First-principles data

Sr2ZnO2Br2 [I4/mmm]; HSEsol; V/N 19.4 Å3/atom
calcium iron oxide (CaFe7O12) [Immm]; r²SCAN+U; crystal density 4.99 g/cm3; energy above the convex hull of competing phases 130 meV atom⁻¹
K2NiCoF6 [P4/mmm]; r²SCAN+U; formation energy -2.68 eV atom⁻¹
barium strontium chromium fluoride (BaSrCrF6) [Pmmm]; r²SCAN+U; crystal density 3.49 g/cm3
lithium calcium silicate (Li2CaSiO4) [I-42m]; HSE06 hybrid DFT; V/N 10.3 Å3/atom [lab value: volume = 10.33 Å³/atom (diffraction)]
La5Sb2As2Te [P6_3/mmc]; r2SCAN meta-GGA; formation energy -1.73 eV atom⁻¹
chromium manganese nitride (Cr2MnN) [C222_1], without spin polarization; r2SCAN meta-GGA; V/N 9.8 Å3/atom
Cu2MnGeS4 [Pmn21]; r²SCAN+rVV10; net magnetization 0.00 μB/atom